First-principles data

MgPdAs [F4̄3m]; DFT-LDA; volume: 17.7 Å³ per atom
NiPd₂Sn₄ [R3̄m]; r²SCAN; volume: 20.2 Å³ per atom
CuSc₆S₈ [Fm3̄m]; r²SCAN+rVV10; volume: 18.3 Å³ per atom
Cs₃CdBiTe [Pmc2₁]; r²SCAN; volume: 47.5 Å³ per atom
Ti2MoC3 [P63/mmc]; r²SCAN; volume: 10.1 Å³ per atom
Li₆C₃Cl₂ [C2/m]; GGA-PBEsol; volume: 14.7 Å³ per atom
Ca5Zr2Sb4 [P-4m2]; r²SCAN; volume: 29.9 Å³ per atom
Ti₄TaN₅ [I4/m]; r²SCAN; volume: 9.7 Å³ per atom
cesium hydrosulfide (CsSH) [I4/m]; r²SCAN; volume: 26.3 Å³ per atom
LiInO2 [Pna21]; r²SCAN; volume: 12.7 Å³ per atom
beryllium phosphorus nitride (BeP₂N₄) [P2₁/m]; r²SCAN; volume: 9.4 Å³ per atom
Ga₂SnTe₄ [I4]; r²SCAN+rVV10; volume: 31.4 Å³ per atom
TiVGeSi₃ [P3₁12]; r²SCAN; volume: 13.7 Å³ per atom
MgV2O6 [C2/c]; r²SCAN+U; volume: 15.8 Å³ per atom; vs experiment: MgV2O6 (C2/m): volume = 11.28 Å³/atom (diffraction)
half-Heusler TiNiPb; r²SCAN; volume: 18.0 Å³ per atom
Cs4Al3Ti4BO16 [I-42m]; r²SCAN; volume: 18.6 Å³ per atom